Computed values

LaFeGa5 (space group P4/mmm)
functional: WC
remark: not the ground state; doubtful
density of electronic states g(E) within roughly 0.2 eV on either side of the Fermi level: 0.497 states/eV per atom

cubic Mn2CoGe (space group F-43m, No. 216), -3% biaxial strain parallel to (001), zero out-of-plane strain
functional: GGA-PBEsol
magnetization M: 0.75 μB per atom
observed: unstrained Mn2CoGe (F-43m): saturation moment per atom = 0.7475 μB (polycrystal, 5 K, SQUID)

orthorhombic Ni2Si (space group Pmmn, No. 59)
functional: TM
density of electronic states g(E) within roughly 0.2 eV on either side of the Fermi level: 0.407 states/eV per atom

trigonal Ca2CdTe3 (space group P-3m1, No. 164), at the lattice parameters of Ca2MgTe3
functional: GGA-PBEsol
remark: doubtful: two programs disagree under PBEsol
birefringence (ne − no): -0.046

SrGa2SiN4 (space group I-42m)
functional: GGA-PBEsol
directionally averaged hole effective mass (harmonic mean): 1.191 m₀
Voigt–Reuss–Hill shear modulus: 73.96 GPa
Hill Young's modulus EH: 190.1 GPa
C11: 300.4 GPa
C12: 115.6 GPa

orthorhombic Li2O (space group Pnma, No. 62), -0.5% strain applied along the [010] axis
functional: GGA-PBEsol
volume per atom: 7.6 Å³ per atom
observed: unstrained Li2O (Fm-3m): volume = 8.22 Å³/atom (diffraction)

Ni2Cu3Al3 (space group P-62m)
functional: GGA-PBEsol
formation energy: -0.36 eV per atom

tetragonal ReFe2Ni (space group P4/mmm, No. 123), P = 2.5 GPa
functional: AM05
remark: doubtful: it relaxed to a cell whose proportions differ from the given one's by over 8%
magnetization M: 0.25 μB per atom

tetragonal SrRhAl6 (space group P4/mmm, No. 123)
functional: PET-MAD-S 1.6 (machine-learned potential)
volume per atom: 19.6 Å³ per atom

LiCuO (space group I4/mmm)
functional: r²SCAN
min. optical phonon freq. at Γ (imag. as negative): 97.63 cm^-1
directionally averaged lattice thermal conductivity κL at room temperature: 7.797 W/m-K
κL (⊥ c, 300 K): 8.400 W/m-K
lattice contribution to the c-axis thermal conductivity at room temperature: 6.591 W/m-K
orientation-averaged phonon thermal conductivity at room temperature for isotopically pure material: 7.914 W/m-K

hexagonal LiSnAs (space group P63mc, No. 186)
functional: r²SCAN+D3(BJ)
density of electronic states g(E) within roughly 0.2 eV on either side of the Fermi level: 0.239 states/eV per atom

Ir7Cd (space group Fm-3m)
functional: GGA-PBEsol
electrical resistivity at 300 K: 10.2 μΩ·cm